r²SCAN+D3(BJ) predicts that rhombohedral KNbO3 (space group R3m) (-1.5% biaxial strain in the (11-20) plane) has an energy relative to the unstrained cell of 4.986 meV/atom and a mean in-plane stress, positive in tension of -4.340 GPa. PBEsol gives Pb9Sb8S21 (space group C2/c) a formation energy of -0.47 eV/atom. PBEsol+DMFT gives Sc2V3Cu (space group R-3m) a largest lasting moment of a d shell in the paramagnet of 0.450 μB, a largest instantaneous moment of a d shell of 2.017 μB and a mass enhancement of the quasiparticles of 1.317. PBEsol gives Co4Pd5PtNi2 (space group P1) (P1 order with 40% unlike pairs) a magnetic moment of 0.89 μB/atom. PET-OMAD-S (machine-learned potential) predicts that Se4SnTe2Zn5 (space group Pmm2, orthorhombic) has a formation energy of -0.15 eV/atom. r2SCAN predicts that PtTe2 (space group Pa-3, cubic) has a volume of 24.5 Å³/atom. Experiment gives PtTe2 (P-3m1) a volume of 24.43 Å³/atom (diffraction). PBEsol gives Hg2MgS2Se (space group Cmc2_1, orthorhombic) a hole mass (harmonic mean over directions) of 0.259 m_e. PBEsol predicts that Co2Cu2Nb3 (space group I4/mmm, tetragonal) (at a pressure of 3 GPa) has a volume of 13.6 Å³/atom. HSE12s+SOC predicts that Hg2O7Zn5 (space group I-4m2, tetragonal) has a theoretical smallest direct gap of 0.752 eV and a hole mass (harmonic mean over directions) of 0.818 m_e. rSCAN predicts that GaAlSTeSe (space group P1) (-1.5% biaxial strain in the (100) plane) has a hole mass (harmonic mean over directions) of 0.601 m_e, an energy relative to the unstrained cell of 3.449 meV/atom and a mean in-plane stress, positive in tension of -1.270 GPa. r2SCAN predicts that Al4Co5NiTi2 (space group I4/mmm, tetragonal) (ε_[001] = +1%, uniaxial) has a lattice constant a of 4.100 Å, a lattice constant c of 17.06 Å, a density of 6.449 g/cm³, a mean distance to the nearest neighbour of 2.484 Å, a shortest distance from Ti to its first shell of neighbours of 2.484 Å and a longest distance from Ti to its first shell of neighbours of 2.508 Å. revM11 gives As2In5P2Sb (space group C2, monoclinic) a theoretical smallest direct gap of 4.483 eV. HSE06 predicts that rutile O2Sn ((100) plane strained biaxially by +3%) has a theoretical smallest direct gap of 2.555 eV, a hole mass (harmonic mean over directions) of 1.540 m_e, an energy relative to the unstrained cell of 19.73 meV/atom and a mean in-plane stress, positive in tension of 8.641 GPa. Experiment gives unstrained O2Sn (P42/mnm) a band gap of 3.6 eV (bulk). PBEsol predicts that Co3Mn5Nb3Zn (space group P3m1, trigonal) (ε_[0001] = +1.5%, uniaxial) has a magnetic moment of 0.09 μB/atom. LDA gives C6I2N4Se2 (space group P21/c) (at 6 GPa) a density of states within about 0.4 eV of the Fermi level of 0.162 states/eV per atom. mBJ predicts that BaLa2MgS5 (space group I4/mcm, tetragonal) has a theoretical band gap of 2.15 eV. HSE06+D3(BJ) predicts that C20H18N4 (space group P-1, triclinic) (remark: doubtful: the cell isn't fully relaxed) has a volume of 9.5 Å³/atom. As measured, it has a volume of 9.88 Å³/atom (296 K, diffraction). MACE-MPA-0 (machine-learned potential) gives Cu6TaVTe8 (space group P-4m2) (+3% biaxial strain in the (110) plane) a volume of 28.2 Å³/atom. MACE-MPA-0 (machine-learned potential) gives CdPrRbSe3 (space group Cmcm, orthorhombic) a volume of 32.5 Å³/atom. BEEF-vdW gives CaAlCuS3 (space group Cmcm) a formation energy of -1.15 eV/atom. HSE06 gives Hf2Mo3Nb (space group R-3m, rhombohedral) (under biaxial strain of +2% in the (0001) plane, other dimensions fixed) a density of states within about 0.2 eV of the Fermi level of 0.477 states/eV per atom, an energy relative to the unstrained cell of 20.06 meV/atom and a mean in-plane stress, positive in tension of 8.446 GPa. PET-MAD-S 1.6 (machine-learned potential) gives CoPtRu5Ta5 (space group Imm2, orthorhombic) (shear strain of +6.75% between the [010] and [001] directions) an energy relative to the unstrained cell of 22.29 meV/atom and a shear stress of 7.041 GPa. PBEsol predicts that HfNa2O6Ta (space group P4/mmm, tetragonal) has a density of 6.411 g/cm³, a mean distance to the nearest neighbour of 2.152 Å, a lattice constant a of 5.684 Å, a lattice constant c of 4.019 Å and a mean distance from the Na site to its 12 nearest neighbours of 2.842 Å. PET-OMat-S (machine-learned potential) gives CuF6Hf (space group R-3, rhombohedral) a lowest optical phonon at the zone centre (negative if imaginary) of -104.8 cm⁻¹.